Calculated properties

When tetragonal HfMgAs2 (I-42d) is calculated with HSE06@PBE, the calculated energy gap is 1.84 eV. When the (010) surface of monoclinic ordered Hf0.5Zr0.5Si (P2_1/c) (slab thickness = 13.8 Å) is calculated with PET-OMat-S (machine-learned potential), the γ_surf is 2.23 J m-2. We ran r²SCAN on a neutral Nb vacancy in NbPtSSe3 (P3m1) (24-atom cell, from the pure elements) (remark: doubtful: it includes the strain energy of another functional's geometry) and found that its formation enthalpy is 3.71 eV. We ran PBE+D3 on a nanosheet of tetragonal ordered CuS0.5Te0.5 (P4mm) (number of layers: 1) (remark: doubtful) and found that its average DOS within approximately ±0.2 eV of the Fermi level is 0.520 states/eV per atom. When tetragonal SrNa2GeS4 (I-42m) is calculated with LDA, the electron band mass is 0.49 mₑ. We ran LDA on Mg4OF6 (P42/nmc) (remark: doubtful) and found that its reciprocal of the direction-averaged inverse hole effective mass is 5.589 mₑ. When N substituting for O (site 4 of 4) in CdZn3O4 (R3m) (25% N) is calculated with LAK (remark: doubtful: the moment doesn't fit the electron count, so bands are partly filled on this k-mesh), the calculated E_gap (HOMO-LUMO) is 0.000 eV. When a (001) film of CoSi (about 9 Å thick, with Fe for the outermost Co) is calculated with PBEsol, the average nearest-neighbor distance ⟨dNN⟩ is 2.287 Å, the thickness between the outermost atoms is 7.339 Å and the first-neighbor distance from a substitutional site to the film's host atoms is 2.283 Å. We ran rVV10 on the (110) surface of Mo2Cr (I4/mmm) (6.5 Å film) (remark: doubtful) and found that its WF is 4.90 eV. We ran PBE on rhombohedral cadmium chloride (CdCl2) (R-3m) (remark: doubtful: it includes the strain energy of another functional's geometry) and found that its ΔEf is -1.13 eV/atom. Experiment gives it a formation enthalpy of -389 kJ/mol (298 K). We ran MACE-MPA-0+D3(BJ) (machine-learned potential) on neutral V(Y) in rhombohedral yttrium oxide (Y2O3) (R-3c) (O-rich limit, 30-atom supercell) and found that its formation enthalpy is 3.47 eV. When a nanosheet of epsilon-molybdenum trioxide (number of layers: 1) is calculated with r²SCAN, the calculated energy gap is 2.21 eV. Experiment gives bulk MoO3 (orthorhombic alpha-MoO3, Pnma) a band gap of 3.2 eV.